Simulation summary

Compound, Symmetry, System, Functional, Remark, Result, measured
Fe3CoNi, "Fmm2, No. 42", -3.6% biaxial strain parallel to (100), GGA-PBE, -, net magnetic moment μ 1.99 Bohr magnetons per atom, -
B20 FeSi, -, +2% biaxial strain parallel to (111), GGA-PBE, -, strain-induced change in total energy 12.21 meV per atom; mean in-plane normal stress in the tension-positive convention 8.726 GPa, -
ordered GaTe0.25Se0.75, "P3m1, No. 156", "ε_[11-20] = -2.4%, uniaxial", PBE0@PBE, -, calculated VBM–CBM gap 1.82 eV, -
NbWReS6, -, "sheet, -1% uniaxial strain in its plane, at right angles to a shortest lattice vector", HSE06@PBE, -, ionization potential 5.96 eV, -
K2CdF2Cl2, "I4/mmm, No. 139", -, PBE0@PBE, -, calculated Eg^dir 6.883 eV, -
ordered Mg0.25Zn0.75O, "P3m1, No. 156", -1% biaxial strain parallel to (10-10), GGA-PBEsol, -, electron band mass 0.21 m_e, -
GeSi3, P-4m2, -4.5% biaxial strain in the (001) plane, GGA-PBE, -, volume 19.9 Å³ per atom, -
rock-salt HfN, "Fm-3m, No. 225", -, r²SCAN, -, c44 127.0 GPa; VRH Poisson's ratio 0.259; longitudinal sound speed in the polycrystalline material 6.090 km/s; polycrystalline shear wave velocity 3.475 km/s; θD from elastic constants 509.8 K, "C44 150 GPa (295 K, neutron scattering), Poisson's ratio 0.25 (cubic), Debye temperature 421 K (B1, calorimetric, computed per mole of metal atoms, not per mole of all atoms, low-temperature specific heat)"
HfSe2, -, 2D slab, GGA-PBEsol, -, ionization potential 5.46 eV, -
Heusler MgNi2In, "Fm-3m, No. 225", +1.5% biaxial strain parallel to (001), optB88-vdW, -, Fermi-level density of states 0.598 states/eV per atom; mean Fermi speed 5.824 10⁵ m/s; strain-induced change in total energy 2.037 meV per atom; mean in-plane normal stress in the tension-positive convention 1.377 GPa, -
InAlPCl, "R3m, No. 160", -, PBE+D3(BJ), -, volume 22.8 Å³ per atom, -
ordered Ba0.5Sr0.5FCl, "Imma, No. 74", "ε_[001] = +0.75%, uniaxial", GGA-PBE, -, mh* (harmonic average over directions) 1.545 m_e; strain-induced change in total energy 0.090 meV per atom; longitudinal stress in uniaxial tension (+) or compression (−) 0.253 GPa, -
BaCaHf2O6, Fm-3m, -, DFT-LDA, -, mh* (harmonic average over directions) 1.182 m_e, -
ordered In0.2Ga0.6Al0.2N, "Cm, No. 8", "ε_[100] = +3%, uniaxial", GGA-PBE, doubtful, mh* (harmonic average over directions) 0.361 m_e, -
ordered Sn0.375Si0.125Ge0.5, "R3, No. 146", "+2% biaxial strain in (0001), no Poisson relaxation", revTPSS, -, calculated VBM–CBM gap 0.00 eV, -
PbGe2SnTe5, "P3m1, No. 156", "P3m1 configuration, 30% heteroatomic pairs", PET-MAD-S 1.6 (machine-learned potential), doubtful: it includes the strain energy of another functional's geometry, energy difference ΔE with respect to the P3m1 arrangement having 20% dissimilar-atom pairs 5.114 meV per atom, -
Sn3GeO8, P2/m, -, GGA-PBE, -, modulus of rigidity (Hill average) 89.81 GPa; Young's modulus E in the Hill approximation 230.9 GPa; VRH Poisson's ratio 0.286; longitudinal sound speed in the polycrystalline material 6.785 km/s; polycrystalline shear wave velocity 3.717 km/s, -
In3AlGa2N6, "P31m, No. 157", -, PET-OMAD-S (machine-learned potential), -, lowest ω_opt(Γ) (< 0 if imaginary) 107.2 cm-1, -
Bi3SbTe6, -, sheet, GGA-PBE, -, ionization potential 5.29 eV, -
Cr2VAs2I2, "C2/m, No. 12", +1% biaxial strain parallel to (001), GGA-PBEsol, -, largest As–ligand distance in the first coordination shell 2.507 Å; lattice strain Δd/d0 of the (001) planes -1.032 %, -
Ta3GeSi5, "Cm, No. 8", -, GGA-PBE, -, ΔEf -0.35 eV per atom, -
AgGaTi2O6, P4/mmm, -, MACE-MPA-0 (machine-learned potential), without LO-TO splitting, top zone-centre optical mode 778 cm-1, -
MoSi4C5, P3m1, +3% uniaxial strain along [0001], GGA-PBEsol, -, mean density of states in a window of roughly ±0.2 eV centred on EF 0.195 states/eV per atom; strain-induced change in total energy 14.03 meV per atom; longitudinal stress in uniaxial tension (+) or compression (−) 13.50 GPa, -
SrCu2Ga, R-3m, +0.5% uniaxial strain along [0001], r²SCAN, -, average strain perpendicular to the loading direction -0.037 %, -
GeBi2Te4, -, "2D slab, in-plane εxx = εyy = +1%", GGA-PBEsol, doubtful, ionization potential 5.28 eV, -
Mn6IrNiN2, "P4/mmm, No. 123", at p = 5 GPa, DFT-LDA, -, calculated VBM–CBM gap 0.00 eV, -
SnSeTe, "P3m1, No. 156", -2% biaxial strain parallel to (0001), PBE+D3(BJ), -, volume 27.1 Å³ per atom, -
Hf3NbN4, "C2/m, No. 12", "+2.4% biaxial strain in (010), no Poisson relaxation", GGA-PBE, -, mean density of states in a window of roughly ±0.2 eV centred on EF 0.342 states/eV per atom; strain-induced change in total energy 24.39 meV per atom; mean in-plane normal stress in the tension-positive convention 13.13 GPa, -
ordered Sn0.1Si0.4Ge0.5, "I-4, No. 82", "ε_[001] = -1.6%, uniaxial", GGA-PBEsol, doubtful: the gap is so narrow that the bands may be inverted, electron band mass 0.26 m_e, -
NiO, "Cmce, No. 64", cell parameters taken from SnO, DFT-LDA, -, mean density of states in a window of roughly ±0.4 eV centred on EF 1.018 states/eV per atom; spin polarization P close to the Fermi level -90.67 %; maximum atom-resolved spin moment 1.446 μB, "unstrained NiO (rock salt, Fm-3m): ordered moment 2 μB (for Ni)"
AlB3N4, "P-6m2, No. 187", -, PBE+D3(BJ), -, calculated Eg^dir 2.416 eV, -
ZrMoN2, "P-6m2, No. 187", "ε_[1-100] = +1%, uniaxial", GGA-PBE, -, average strain perpendicular to the loading direction -0.316 %, -